| Formula | Symmetry | System | experiment | Method | Average volume per atom [A^3/atom] |
|---|---|---|---|---|---|
| MgCd3S2Te2 | Amm2 | - | - | DFT-r2SCAN | 29.5 |
| La2PtAl3 | R-3m | - | - | DFT-PBEsol | 20.6 |
| NiSnO3 | R-3 | - | - | optPBE-vdW | 11.6 |
| TiP-type ZrAs | P63/mmc | at 10 GPa | ZrAs (P63/mmc) at ambient pressure: volume 20.16 Å³/atom (diffraction) | DFT-HSE06 | 18.9 |